Computed values

compound, space group, case, method, remark, result, measured
TiCr₂CN₂, P3m1, -, GGA-PBEsol, -, density of states within about 0.2 eV of the Fermi energy 0.535 states/eV per atom; spin polarization near EF -7.85 %; G_Hill 209.8 GPa; Hill Young's modulus EH 520.1 GPa; second-order elastic constant C11 563.4 GPa; second-order elastic constant C12 215.8 GPa, -
orthorhombic SrCuO₂, -, +3.6% shear strain between [010] and [001], HSE, -, density of states within about 0.2 eV of the Fermi energy 0.129 states/eV per atom; strain energy 4.575 meV per atom; τ_shear 2.842 GPa, -
CrIrTe, Cmcm, +3.6% shear strain between [010] and [001], HSE06+D3(BJ), -, density of states within about 0.2 eV of the Fermi energy 0.228 states/eV per atom; strain energy 4.371 meV per atom; τ_shear 2.145 GPa, -
Hf₂TaIn, P4/mmm, -, optB86b-vdW, -, density of states within about 0.2 eV of the Fermi energy 0.902 states/eV per atom; mean Fermi velocity ⟨vF⟩ 3.699 10⁵ m/s, -
TiTaCu₂, Fm3̄m, -, DFT-LDA, -, density of states within about 0.2 eV of the Fermi energy 1.138 states/eV per atom; mean Fermi velocity ⟨vF⟩ 2.151 10⁵ m/s; G_Hill 30.94 GPa; Hill Young's modulus EH 88.00 GPa; second-order elastic constant C11 201.1 GPa; second-order elastic constant C12 182.7 GPa, -
zinc blende CuO, -, -, GGA-PBEsol, -, density of states within about 0.2 eV of the Fermi energy 1.165 states/eV per atom; mean Fermi velocity ⟨vF⟩ 2.841 10⁵ m/s, -
Pd₃In, Pm3̄m, +2% uniaxial strain along [001], mBEEF, -, density of states within about 0.2 eV of the Fermi energy 0.774 states/eV per atom; mean Fermi velocity ⟨vF⟩ 3.724 10⁵ m/s; strain energy -0.362 meV per atom; uniaxial tensile stress (negative in compression) 0.788 GPa, -
RuAl₅, P3̄m1, -, HSE, -, density of states within about 0.2 eV of the Fermi energy 0.334 states/eV per atom, -
WRuCoNi, Pmmm, -, OFR2, -, density of states within about 0.2 eV of the Fermi energy 0.584 states/eV per atom; mean Fermi velocity ⟨vF⟩ 3.322 10⁵ m/s; spin polarization near EF -11.50 %; largest atomic spin magnetic moment 0.768 μB, -
CaRuNiO₆, P312, -, LDA+U, -, density of states within about 0.2 eV of the Fermi energy 0.498 states/eV per atom; spin polarization near EF 70.80 %; largest atomic spin magnetic moment 1.062 μB, -
Mg₂Pt₃Si, R3̄m, on the lattice of Mg2Ni3Si, AM05, -, density of states within about 0.2 eV of the Fermi energy 0.244 states/eV per atom, -
Mg₆InSn, P6̄m2, -, v2-sregTM, -, density of states within about 0.2 eV of the Fermi energy 0.375 states/eV per atom, -
1T-MnSe₂, P3̄m1, -, optB86b-vdW, -, density of states within about 0.2 eV of the Fermi energy 0.613 states/eV per atom; mean Fermi velocity ⟨vF⟩ 2.856 10⁵ m/s; spin polarization near EF -26.91 %; largest atomic spin magnetic moment 2.770 μB, "MnSe2 (cubic, Pa-3): ordered moment 5 μB (for Mn, 4.2 K)"
BaCo₂B₂, I4/mmm, -, r²SCAN, -, "density of states within about 0.2 eV of the Fermi energy 0.341 states/eV per atom; unscreened plasma energy averaged over polarisation directions 3.078 eV; Drude plasma frequency for light polarized in the basal plane 3.324 eV; Drude plasma energy ħω_p along the c axis 2.513 eV; product of resistivity and electron mean free path, averaged over directions 22.10 10⁻¹⁶ Ω m²; in-plane ρ0 × λ (⊥ c) 18.58 10⁻¹⁶ Ω m²", -
Hf₂Ti₂O, P4/mmm, +1% uniaxial strain along [110], r²SCAN, -, density of states within about 0.2 eV of the Fermi energy 0.706 states/eV per atom; strain energy 1.063 meV per atom; uniaxial tensile stress (negative in compression) 2.233 GPa, -
TiWGe, P4/nmm, -, DFT-LDA, -, density of states within about 0.2 eV of the Fermi energy 0.748 states/eV per atom, -
Heusler TiCo₂Sn, Fm3̄m, -, GGA-PBEsol, -, density of states within about 0.2 eV of the Fermi energy 0.427 states/eV per atom; mean Fermi velocity ⟨vF⟩ 2.666 10⁵ m/s; spin polarization near EF 27.91 %; largest atomic spin magnetic moment 1.011 μB, "ordered moment 1.03 μB (for Co, Moment per Co)"
TiRu₃RhAl₃, Amm2, -, optB88-vdW, -, density of states within about 0.2 eV of the Fermi energy 0.467 states/eV per atom, -
MgZrPdAg, F4̄3m, -, HSE, -, density of states within about 0.2 eV of the Fermi energy 0.664 states/eV per atom; mean Fermi velocity ⟨vF⟩ 4.835 10⁵ m/s; G_Hill 32.07 GPa; Hill Young's modulus EH 87.77 GPa; second-order elastic constant C11 141.3 GPa; second-order elastic constant C12 96.06 GPa, -
L21 MnCo₂Si, -, -0.5% biaxial strain in the (001) plane, GGA-PBEsol, -, density of states within about 0.2 eV of the Fermi energy 0.304 states/eV per atom; mean Fermi velocity ⟨vF⟩ 5.081 10⁵ m/s; spin polarization near EF 97.86 %; largest atomic spin magnetic moment 2.907 μB; strain energy 0.513 meV per atom; average in-plane stress (tensile positive) -1.581 GPa, "unstrained MnCo2Si (L21, Fm-3m): ordered moment 3.6 μB (for Mn)"
Zn₂Sc₆O, Fm3̄m, -, HSEsol, -, density of states within about 0.2 eV of the Fermi energy 0.702 states/eV per atom; G_Hill 59.15 GPa; Hill Young's modulus EH 143.7 GPa; second-order elastic constant C11 146.7 GPa; second-order elastic constant C12 52.37 GPa; second-order elastic constant C44 68.84 GPa, -
TiTaCoAl5, P4/mmm, on the lattice of TiTaNbAl5, WC, -, density of states within about 0.2 eV of the Fermi energy 0.785 states/eV per atom; spin polarization near EF -7.79 %; largest atomic spin magnetic moment 1.421 μB, -
MgSc₂Cd, P4/mmm, on the lattice of MgSc2In, DFT-LDA, -, density of states within about 0.2 eV of the Fermi energy 1.129 states/eV per atom; mean Fermi velocity ⟨vF⟩ 2.897 10⁵ m/s, -
hexagonal ZrRuP, -, -, r2SCAN+rVV10, "doubtful: the average over energy may be far from the value at the Fermi level itself, and can even change the other way", density of states within about 0.2 eV of the Fermi energy 0.607 states/eV per atom, -